Calculated properties

In experiments on Ag2S (monoclinic phase I (distorted anti-PbCl2 type), P21/c), the band gap is 0.9 eV (synchrotron IR transmission).
Q: What does r2SCAN+rVV10 give for orthorhombic silver sulfide (Cmcm)?
A: The calculated energy gap is 1.09 eV.

Task: estimate the r2SCAN+rVV10 result for Cd2SnSiP4 (I-4).
Answer: mass density 4.46 g/cm^3, decomposition energy (negative if stable) 3 meV/atom and atomisation energy per atom 3.36 eV per atom

Q: What does r²SCAN give for the (11$\bar{2}$1) surface plane of hexagonal ordered Hf$_{0.25}$Zr$_{0.75}$ (P6$_3$/mmc) (remark: on (11−21), next to Hf and Zr)?
A: The dissociative chemisorption energy of H$_2$O with fragments on neighbouring sites at the r²SCAN level is -3.77 eV.

Task: estimate the r2SCAN+U result for a neutral Ti vacancy in triclinic KNa$_2$BaFeTi$_3$Si$_4$O$_{18}$ (P1) (under titanium-rich conditions).
Answer: ΔE$_f$ 12.00 eV

Task: estimate the RPBE result for the (101) surface plane of monoclinic VMn$_3$P$_4$ (Pm).
Answer: adsorption energy of atomic hydrogen at the GGA-RPBE level -0.14 eV, adsorption energy of atomic chlorine at the GGA-RPBE level -0.52 eV and RPBE adsorption energy difference E$_{ads}$(H) − E$_{ads}$(Cl) 0.38 eV

Task: estimate the r²SCAN result for the (201) surface of NbPt3 (Pmmn).
Answer: electron work function 5.04 eV

Task: estimate the r2SCAN+rVV10 result for tetragonal SrAg$_2$SiS$_4$ (I$\bar{4}$2m).
Answer: net magnetization 0.00 μ_B/atom

Task: estimate the r²SCAN result for the (100) surface plane of orthorhombic Gd$_3$B$_2$N$_4$ (Immm).
Answer: electron work function 3.11 eV

Task: estimate the r2SCAN+rVV10 result for the (001) surface plane of scheelite thorium germanate.
Answer: CBM depth below vacuum (semi-local functional) 2.51 eV and ionization energy (IE) calculated with a semilocal XC functional 7.41 eV

Q: What does r²SCAN give for the (211) surface of Sc2Zn2In (P4/mbm)?
A: The electron work function is 3.98 eV.

Task: estimate the r2SCAN+rVV10 result for Ag2SiTe3 (Imm2).
Answer: mass density 5.79 g/cm^3, decomposition energy (negative if stable) 40 meV/atom, atomisation energy per atom 3.16 eV per atom and total DOS at the Fermi energy 0.12 per eV per atom

Q: What does r2SCAN+rVV10 give for trigonal Ca$_2$ZrN$_2$ (P$\bar{3}$m1)?
A: The net magnetization is 0.00 μ_B/atom.

Q: What does r²SCAN give for the (210) surface plane of triclinic LiLa$_8$Ag$_7$O$_{16}$ (P$\bar{1}$)?
A: The specific surface energy is 0.57 J m-2.

Q: What does r²SCAN give for the (001) surface plane of tetragonal MgTiNi (P4/nmm) (remark: on (001), N next to Mg, H to Ni)?
A: The dissociative chemisorption energy of NH$_3$ with fragments on neighbouring sites at the r²SCAN level is -1.24 eV.

Q: What does r²SCAN give for the (101) surface of ZrGeO4 (P-421m)?
A: The ionisation energy is 7.42 eV.

Q: What does r²SCAN give for tetragonal Ti$_4$Fe (I4/m)?
A: The ΔE$_f$ is -0.05 eV per atom.